PET-MAD-S 1.6+D3(BJ) (machine-learned potential) gives GaInAg2Se4 [I-4, no. 82] an elastic stiffness c44 of 16.22 GPa, a Poisson's ratio νH in the Hill approximation of 0.385, a polycrystalline longitudinal elastic wave velocity vl of 3.512 km s⁻¹, a vt (polycrystal) of 1.518 km s⁻¹ and a Debye temperature derived from elastic moduli of 172.5 K. Experimentally, YTaO4 (P2/c) has a volume of 12.25 Å³/atom (diffraction). PBE+U gives YTaO4 [P-4m2] a mean atomic volume of 11.7 Å3/atom. PBE gives platinum monobismuthide (PtBi) [P63/mmc, no. 194] (at the lattice parameters of PtSn) (remark: without LO-TO splitting) a highest Γ-point phonon frequency of 186 cm⁻¹. PBE gives an isolated sheet of molybdenum(IV) sulfide (MoS2) (biaxial strain ε∥ = -1.2%) an effective mass of electrons of 0.50 m_e. PET-OMat-S (machine-learned potential) gives Pd3CoGe2Si2 [Pm, no. 6] (remark: without LO-TO splitting) a highest Γ-point phonon frequency of 368 cm⁻¹. PBEsol predicts that CuBa2Te3 [P-6, no. 174] (external pressure of 4 GPa) has a volume strain εV of -13.56 %. LDA gives Sn2AuCu5 [Amm2, no. 38] (remark: doubtful: it includes the strain energy of another functional's geometry) a ΔEf of -0.02 eV/atom. PBEsol gives Ni3Zr3Sb4 [I-43d, no. 220] a calculated smallest valence-to-conduction band gap at the same k-point of 0.733 eV. PBEsol predicts that AlBiLa2O6 [P4/mmm, no. 123] (external pressure of 3 GPa) has a mean atomic volume of 13.6 Å3/atom. PBEsol gives Pb2SrIrO6 [Fm-3m] (at 12 GPa) a cell parameter a of 8.182 Å, a ρ of 9.583 g/cc, an avg. NN distance rNN of 2.103 Å, a distance from strontium to the closest atom in its first coordination shell of 2.234 Å, a longest Sr bond length in the first coordination shell of 2.234 Å and a volume strain εV of -7.878 %. BLYP gives AlGaO3 [R-3, no. 148] (remark: doubtful: it includes the strain energy of another functional's geometry) a ΔEf of -2.43 eV/atom. In the lab, TiSi2 (Fddd) shows a = 4.8, b = 8.27, c = 8.55 Å (quoted from Rosenkranz and Frommeyer, on the paper's own axes). In the lab, unstrained TiSi2 (Fddd) shows a density of 4.13 g/cm³ (pycnometry). PBE predicts that C54-titanium disilicide (under biaxial strain of -1.6% in the (010) plane) has a cell parameter a of 4.729 Å, a b-axis length of 8.290 Å, a lattice parameter c of 8.420 Å, a ρ of 4.187 g/cc, an avg. NN distance rNN of 2.504 Å and a distance from titanium to the closest atom in its first coordination shell of 2.519 Å. GW (G0W0 from LDA) predicts that CsRbCl2 [P4/mmm] has a calculated band gap of 7.40 eV. vdW-DF-cx gives 2H-SiGe (under biaxial strain of +1.2% in the (0001) plane) a strain energy Es of 3.675 meV/atom and an average in-plane normal stress (+ tensile, − compressive) of 2.248 GPa. r2SCAN gives Al3As2Sb [Cm, no. 8] an effective mass of electrons of 0.32 m_e. PBEsol predicts that Sn3ZrHf2N8 [P1, no. 1] has a mean atomic volume of 15.2 Å3/atom. HSE06@PBE predicts that Sn2GeSi3N8 [Pm, no. 6] has a calculated band gap of 3.39 eV. Experiment gives unstrained FePd (CuAuI type, P4/mmm) an ordered moment of 2.85 μB (for Fe). PBE gives FePd [Pm-3m, no. 221] (at the lattice parameters of CoFe) a density of electronic states g(E) within roughly 0.2 eV on either side of the Fermi level of 1.272 states/eV per atom, a DOS spin polarization near EF of -85.91 % and a maximum atom-resolved spin moment of 2.836 μ_B. MACE-MPA-0 (machine-learned potential) gives Al2GaInS6 [R3, no. 146] a mean atomic volume of 19.0 Å3/atom. PBE+D3(BJ) predicts that SnNbSe2Te2 [P2/m, no. 10] has a mean atomic volume of 26.4 Å3/atom. B3LYP predicts that SnGeSi [Cm, no. 8] has a calculated smallest valence-to-conduction band gap at the same k-point of 0.895 eV. LDA predicts that Zn3V [Pm-3m, no. 221] has a density of electronic states g(E) within roughly 0.2 eV on either side of the Fermi level of 0.472 states/eV per atom and a mean Fermi speed of 3.737 10⁵ m/s. MACE-MPA-0 (machine-learned potential) gives Ni5PdCoFe7 [P4mm, no. 99] a GH of 72.27 GPa, a VRH-averaged elastic modulus E of 189.2 GPa, an elastic stiffness c11 of 282.1 GPa, an elastic stiffness c12 of 68.07 GPa, an elastic stiffness c13 of 135.4 GPa and an elastic stiffness c33 of 245.4 GPa. r2SCAN gives CuAl [P-6m2, no. 187] (-1% strain applied along the [1-100] axis) a density of electronic states g(E) within roughly 0.2 eV on either side of the Fermi level of 0.221 states/eV per atom and a mean Fermi speed of 8.496 10⁵ m/s.